Calculated properties

| compound | space group | system | method | remark | theoretical energy gap [eV] | measured |
|---|---|---|---|---|---|---|
| FeTaSb | P6_3mc | fixed ZrFeSb cell | HSE06 | - | 0.35 | unstrained FeTaSb (F-43m): band gap = 0.53 eV (room-temperature FTIR reflectance) |
| LiNb13O33 | C2/m | +2.25% shear strain between [100] and [010] | BEEF-vdW | doubtful: the cells may differ in a second way, such as a distortion that only some of them made, so their differences needn't come from the stated change | 2.08 | - |
| SnGaPt2Mg4 | P-6m2 | uniaxial [1-100] strain of +0.5% | HSE06 | - | 0.00 | - |
| Co4SrP3 | P4/mmm | fixed SrRh4P3 cell | HSEsol | - | 0.00 | - |
| Cr8Nb | I4/mmm | - | LDA | - | 0.00 | - |
| VNb3As4Te4 | C2 | - | HSE06 | - | 0.00 | - |
| Ag4In4S6TeSe | P1 | on the lattice of Ag4Tl4S6TeSe | SCAN0 | - | 2.08 | - |
| ZnHg2Se3 | P-3m1 | - | LDA | - | 0.00 | - |